With HSE06, we obtain for CdMgO₂ [Pmmn] (at the lattice parameters of MgZnO₂) a computed bandgap of 3.22 eV. With HSE06, we obtain for GaSr₂O₄ [I4/mmm] (at the lattice parameters of Sr₂AlO₄) a frequency of the lowest Γ-point optical mode (negative values denote imaginary frequencies) of 82.83 cm^-1. With MACE-MPA-0 (machine-learned potential), we obtain for InHf₂N [R3̄m] a volume per atom of 16.8 Å³ per atom. Calculations on GaZn₃Pd₃Ba₃Si₂ [Cm] with PBEsol yield a D(E) averaged from about 0.4 eV below to about 0.4 eV above EF of 0.580 states/eV per atom. With r2SCAN, we obtain for α-Hg₃S₂Cl₂ a volume per atom of 26.5 Å³ per atom. As measured, it has a volume of 25.60 Å³/atom (diffraction). Calculations on In₁₂Mn [Im3̄] with SevenNet-l3i5 (machine-learned potential) yield a c11 of 38.67 GPa, a c12 of 35.56 GPa and a c44 of 0.23 GPa. Calculations on rock-salt zirconium nitride [Fm3̄m] (sheared by +4.5% between the [001] and [110] axes) with optPBE-vdW yield a frequency of the lowest Γ-point optical mode (negative values denote imaginary frequencies) of 470.0 cm^-1. With PBEsol, we obtain for SrGa2O4 [C2] a frequency of the lowest Γ-point optical mode (negative values denote imaginary frequencies) of 55.64 cm^-1, a mean high-frequency relative permittivity of 3.460 and a static refractive index n(0) averaged over directions of 1.860. Calculations on Mg₃HgS₃Se [R3m] with PBEsol yield a computed minimum direct energy gap of 1.068 eV. With r2SCAN, we obtain for PtCoMoTa [Pmmm] a volume per atom of 14.5 Å³ per atom. With HSE06, we obtain for GaAlB3N5 [R3m] (at 5 GPa) (remark: without LO-TO splitting) a top zone-centre optical mode of 1276 cm^-1. With LDA+SOC, we obtain for beta-indium monoselenide (-1% [112̄0] uniaxial strain) a computed minimum direct energy gap of 0.262 eV. In the lab, InSe (P63/mmc) shows a band gap of 1.34 eV (as the energy of the lowest free exciton, at 17 K, by optical absorption, on a single crystal).